AsP₃ (space group R3m) (-1.5% (0001) biaxial strain) was studied in HSE06+D3(BJ), where its theoretical electronic band gap equals 0.0 eV. Mg₃NbAu₄ intermetallic (space group P4/mmm) (+1% (001) biaxial strain) was studied in HSE06, where its theoretical electronic band gap equals 0.0 eV. SbAlB₂P₄ (space group P3m1) was studied in HSE12, where its theoretical electronic band gap equals 0.0 eV. Within HSE06@PBE, ordered HfGe₀.₅Si₀.₅O₄ (space group I4̄) (+1% (001) biaxial strain) is found to have a theoretical electronic band gap of 6.5 eV. CdCs₂SbH (space group P2₁/m) was studied in mBJ, where its theoretical electronic band gap equals 2.1 eV. Within r2SCAN, V₂Ti₃C₃N₂ (space group I4/mmm) (lattice fixed to that of Hf₃V₂C₃N₂) is found to have a theoretical electronic band gap of 0.0 eV. Within r2SCANh, C₅H₅ClIN (space group P2₁/m) ([001] axis strained by -2.25%, remaining dimensions unchanged) is found to have a theoretical electronic band gap of 3.0 eV. Pd₈Mn intermetallic (space group I4/mmm) was studied in PBEsol, where its theoretical electronic band gap equals 0.0 eV. Within r2SCANh, chalcopyrite CuBSe₂ is found to have a theoretical electronic band gap of 2.3 eV. SrPb₂SnTe₄ (strontium lead tin telluride) (space group P4/mmm) ([110]–[001] shear strain: +2.25%) was studied in HSE12, where its theoretical electronic band gap equals 1.1 eV. BeCd₃S₂Te₂ (space group Pm) ((001) plane strained biaxially by +1.5%, remaining dimensions unchanged) was studied in r2SCAN, where its theoretical electronic band gap equals 0.8 eV. Within HSE06, Al₄ZnAs₄S (space group R3m) is found to have a theoretical electronic band gap of 2.2 eV. YSc₄N₅ (yttrium scandium nitride) (space group R3̄m) was studied in PBEsol, where its theoretical electronic band gap equals 0.0 eV. Measurements on La2NiO4 (I4/mmm) find a band gap of 4.0 eV (K2NiF4 type). La2NiO4 (space group I4/mmm) was studied in r2SCAN+rVV10, where its theoretical electronic band gap equals 1.1 eV. Within M08-SO, Ca2ZnO3 (space group Immm) is found to have a theoretical electronic band gap of 7.1 eV. Sn₇S₂Se₂Te₃ (space group R3̄m) (+2.4% (0001) biaxial strain) was studied in SG4, where its theoretical electronic band gap equals 0.0 eV. When unstrained S (Fddd) is measured, the band gap is 2.6 eV (300 K). Within rev-vdW-DF2, S (space group P2₁/c) (-1.2% strain applied along the [001] axis) is found to have a theoretical electronic band gap of 2.0 eV. When unstrained BaCd2P2 (P-3m1) is measured, the band gap is 1.46 eV (powder, photoluminescence). Within HSE06@PBE, BaCd2P2 (space group P-3m1) (-3% biaxial strain in the (11-20) plane) is found to have a theoretical electronic band gap of 1.3 eV. ordered Cd₀.₅Hg₀.₅S₀.₅Se₀.₅ (space group R3m) was studied in v2-sregTM (remark: doubtful: the gap is so narrow that the bands may be crossed or inverted), where its theoretical electronic band gap equals 0.0 eV. Rh₂CuGe (rhodium copper germanide) (space group Fm3̄m) was studied in rSCAN, where its theoretical electronic band gap equals 0.0 eV. LiO2Br (space group Cmcm) was studied in rev-vdW-DF2, where its theoretical electronic band gap equals 1.4 eV. V3WTi2C6 (space group P-3m1) (on the lattice of Ta3WTi2C6) was studied in MS1, where its theoretical electronic band gap equals 0.0 eV. Within BEEF-vdW, B7N5P2 (space group R3m) (+0.75% biaxial strain in the (11-20) plane) is found to have a theoretical electronic band gap of 0.0 eV. CdLaCuAsP (space group Cm) was studied in PBEsol (remark: doubtful: the gap is so narrow that the bands may be crossed or inverted), where its theoretical electronic band gap equals 0.1 eV. Cs₂Hg₂S₃ (cesium mercury sulfide) (space group C2/m) was studied in B1WC, where its theoretical electronic band gap equals 1.5 eV. AuGaCl4 (space group I-4) was studied in r2SCANh, where its theoretical electronic band gap equals 3.3 eV. Sr₄GaSi₃ (strontium gallium silicide) (space group Pmm2) ([001] axis strained by +1%, remaining dimensions unchanged) was studied in PBEsol, where its theoretical electronic band gap equals 0.0 eV. Within evGW@r2SCAN, Al2IBr (space group C2/m) (on the lattice of Ga2IBr) is found to have a theoretical electronic band gap of 1.7 eV. Zr₂VAl₃ intermetallic (space group R3̄m) (AFM, alternating (0001) planes) was studied in HSE06, where its theoretical electronic band gap equals 0.0 eV. MnTiF₆ (manganese titanium fluoride) (space group P1̄) was studied in HSE06, where its theoretical electronic band gap equals 4.0 eV. CuNiSnSe4 (space group Imma) was studied in HSE06, where its theoretical electronic band gap equals 0.0 eV. NaLi₂AgI₄ (sodium lithium silver iodide) (space group Ama2) was studied in HSEsol, where its theoretical electronic band gap equals 3.8 eV.